Calculated properties

Within r2SCAN, silicon(IV) oxide (SiO2) [I-42d] is found to have a volume of 14.9 Å3/atom. Experimentally, SiO2 (P3221) has a volume of 12.54 Å³/atom (diffraction).
Within PBEsol, Hf2Sn [Cmmm] (+2% isotropic strain within the (100) plane) (remark: without LO-TO splitting) is found to have a highest optical phonon frequency at Γ of 174 cm⁻¹.